Computed values

Q: What does DFT-HSE06 give for RuAgBa2O6 [Pmmn]?
A: The calculated smallest direct gap is 0.73 eV.

Task: estimate the DFT-HSE06 result for MnBa3Sb2O9 [P-3m1].
Answer: calculated smallest direct gap 0.95 eV and calculated SOC-corrected band gap 0.72 eV

Q: What does DFT-HSE06 give for ordered GaSn0.5Ge0.5S3 [Fdd2]?
A: The calculated smallest direct gap is 2.19 eV, the calculated SOC-corrected band gap is 2.19 eV and the calculated direct gap E_g,dir with spin-orbit coupling included is 2.19 eV.

Q: What does r2SCAN+rVV10 give for U2CrRb2Se6 [C2/m]?
A: The calculated smallest direct gap is 0.10 eV and the calculated SOC-corrected band gap is 0.08 eV.

Q: What does DFT-HSE06 give for CoHoTlCl6 [P312] (remark: 4f levels left out)?
A: The calculated smallest direct gap is 3.84 eV and the calculated SOC-corrected band gap is 3.86 eV.

Q: What does DFT-HSE06 give for Tl3Sm2DyS6 [C2/m] (remark: 4f levels left out)?
A: The calculated smallest direct gap is 2.65 eV, the calculated SOC-corrected band gap is 2.21 eV and the calculated direct gap E_g,dir with spin-orbit coupling included is 2.46 eV.

Task: estimate the DFT-HSE06 result for C16H17ClN2O3 [P-1].
Answer: calculated smallest direct gap 3.04 eV and calculated SOC-corrected band gap 2.95 eV

Task: estimate the DFT-HSE06 result for BaAl2Si2O8 [P-3].
Answer: calculated smallest direct gap 6.88 eV and calculated SOC-corrected band gap 6.70 eV

Q: What does DFT-HSE06 give for V2ErNa3O8 [P2_1/c] (remark: 4f levels left out)?
A: The calculated smallest direct gap is 5.32 eV.

Task: estimate the DFT-HSE06 result for CuK3F6 [P2_1/c].
Answer: calculated smallest direct gap 4.37 eV

Q: What does DFT-HSE06 give for Sr6CaSnB6O18 [R-3]?
A: The calculated smallest direct gap is 5.95 eV, the calculated SOC-corrected band gap is 5.88 eV and the calculated direct gap E_g,dir with spin-orbit coupling included is 5.95 eV.

Q: What does DFT-r2SCAN give for Rh2Ba3O9 [R-3c]?
A: The calculated smallest direct gap is 1.06 eV.

Task: estimate the r2SCAN+rVV10 result for C8H8CuN2O6 [P2_1/c].
Answer: calculated smallest direct gap 1.92 eV

Q: What does GW (G0W0 from r2SCAN) give for AgCsCl2 [Cmcm]?
A: The calculated smallest direct gap is 5.06 eV, the quasi-particle pole strength at the valence band top is 0.79, the quasiparticle renormalization factor Z at the CBM is 0.84, the calculated SOC-corrected band gap is 4.57 eV and the calculated direct gap E_g,dir with spin-orbit coupling included is 5.00 eV.
In experiments on it, the band gap is 4.17 eV (powder, UV-vis absorption).

Q: What does DFT-HSE06 give for IrKRb2H6 [Fm-3m]?
A: The calculated smallest direct gap is 4.40 eV, the calculated SOC-corrected band gap is 3.98 eV and the calculated direct gap E_g,dir with spin-orbit coupling included is 4.04 eV.

Task: estimate the r2SCAN+U result for Mo2CrInO8 [P-3m1].
Answer: calculated smallest direct gap 2.75 eV